At the GFN1-xTB (tight binding) level, Ag2Cl3 (space group R-3c, no. 167) shows a calculated band gap of 0.00 eV. At the DFT (LDA) level, GeSb2SeTe3 (space group R3m, no. 160) (biaxially strained by -0.5% in the (0001) plane) (remark: doubtful: the k-points may have missed a band edge, or a crossing of bands) shows a calculated band gap of 0.18 eV. At the HSE06@PBE level, cubic yttrium sesquioxide (at a pressure of 12 GPa) shows a calculated band gap of 6.08 eV. In the lab, Y2O3 (bixbyite, Ia-3) at ambient pressure shows a band gap of 5.5 eV. At the DFT (PBE) level, Sr2PbTiO6 (space group P4mm) (+1% uniaxial strain along [100], other dimensions held) shows a calculated band gap of 0.80 eV. According to HSE06@PBE, ordered Ga0.75Al0.25N (space group Pm, no. 6) (sheared by +1.5% between the [010] and [001] axes) has a calculated band gap of 3.71 eV. In the lab, Ga0.75Al0.25N (alloy) shows an optical gap of 4.2 eV (film, nanostructure, 10 K, approximate absorption edge, waveguide layer in GaN quantum dot heterostructure, photoluminescence excitation). According to HSEsol, In3Ga5Te3Se5 (space group P3m1) has a calculated band gap of 0.52 eV. According to DFT (LDA), Mg2SSe (space group Cm) has a calculated band gap of 2.79 eV. At the HSE06@PBE level, magnesium germanium nitride (space group R3m, no. 160) (biaxially strained by +0.75% in the (0001) plane) shows a calculated band gap of 1.38 eV. Experiment gives MgGeN2 (Pna21) a band gap of 4.28 eV (film, optical transmittance). At the GW (G0W0@LDA) level, hafnium(IV) oxide (space group P42/nmc, no. 137) shows a calculated band gap of 6.43 eV. In experiments on HfO2 (phase not stated), the band gap is 5.68 eV (approximate value). At the revPBE level, ordered CuIn0.5Al0.5Se2 (space group I-4, no. 82) shows a calculated band gap of 0.42 eV. According to HSEsol, PbZnTe2 (space group I4/mcm, no. 140) has a calculated band gap of 0.30 eV. According to PBE0@PBE, ordered In0.25Ga0.75Se0.5S0.5 (space group P3m1, no. 156) has a calculated band gap of 2.39 eV. At the PBE0@PBE level, ordered KTa0.5Nb0.5O3 (space group Pm, no. 6) shows a calculated band gap of 4.45 eV. When KTa0.5Nb0.5O3 (alloy) is measured, the band gap is 3.6 eV. At the rev-vdW-DF2 level, Sn2CdO3 (space group P4/nmm, no. 129) shows a calculated band gap of 0.00 eV. According to revPBE, NiTi2S4 (space group C2/m) has a calculated band gap of 0.00 eV. According to r2SCAN0, ordered AlP0.5As0.25Sb0.25 (space group R3m, no. 160) has a calculated band gap of 1.77 eV. According to DFT (r2SCAN), ordered Hf1.5Ti1.5Al3C5 (space group P3m1, no. 156) (at a pressure of 10 GPa) has a calculated band gap of 0.00 eV. According to HSE06@PBE, hexagonal gallium monosulfide (biaxially strained by +4.5% in the (0001) plane) has a calculated band gap of 1.44 eV. As measured, unstrained GaS (2H beta layered hexagonal, P63/mmc) has a band gap of 2.58 eV (300 K, optical absorption). At the DFT (r2SCAN) level, Fe6PdNi (space group P4/mmm) (-3% biaxial strain in the (001) plane) shows a calculated band gap of 0.00 eV. According to GFN1-xTB (tight binding), carborundum (space group R3m, no. 160) has a calculated band gap of 0.00 eV. As measured, SiC (2H, P63mc) has a band gap of 3.2 eV. According to DFT (PBE), Nb3Ni2Al7 (space group Fmmm, no. 69) has a calculated band gap of 0.00 eV. According to DFT (PBE), NbMo3S8 (space group Imm2, no. 44) ((001) biaxial strain, ε∥ = +1%, ε⊥ = 0) has a calculated band gap of 0.00 eV. At the HSE06@PBE level, WMoS2Se2 (space group P-6m2) (+1% biaxial strain in the (0001) plane) shows a calculated band gap of 0.95 eV. When WMoS2Se2 (alloy, P63/mmc) is measured, the optical gap is 1.74 eV (nanostructure, UV-Vis absorbance). According to HSE06@PBE, TaSbO5 (space group Pm, no. 6) (at a pressure of 12 GPa) has a calculated band gap of 4.60 eV. According to PBE0@PBE, Cd2ZnSe3 (space group I-4m2, no. 119) has a calculated band gap of 2.16 eV. In the lab, Cd2ZnSe3 (alloy, P63mc) shows a band gap of 1.99 eV (295 K, photoluminescence). According to DFT (r2SCAN), KMo3S3 (space group P63/m, no. 176) (biaxially strained by -1.5% in the (0001) plane) has a calculated band gap of 0.00 eV. At the AM05 level, LaYAl2O6 (space group I-42m, no. 121) shows a calculated band gap of 3.59 eV. According to DFT (r2SCAN), La2In2N3F3 (space group Pm, no. 6) has a calculated band gap of 1.76 eV. According to DFT (PBEsol), GaAlAsSb (space group Pmm2) (on the lattice of GaAlPSb) has a calculated band gap of 0.22 eV. According to rev-vdW-DF2, ordered PtS1.4Se0.6 (space group P3m1, no. 156) (uniaxially strained by +1.6% along [1-100], zero transverse strain) (remark: doubtful) has a calculated band gap of 0.00 eV. At the DFT (PBE) level, CsLiCoF4 (space group P4/mmm, no. 123) (at a pressure of 4.5 GPa) shows a calculated band gap of 0.00 eV. According to HSE06@PBE, Ga2AlN3 (space group P3m1) (at 6 GPa) has a calculated band gap of 3.92 eV. Experimentally, Ga2AlN3 (alloy, P63mc) has a band gap of 4.09 eV (film, photoluminescence peak).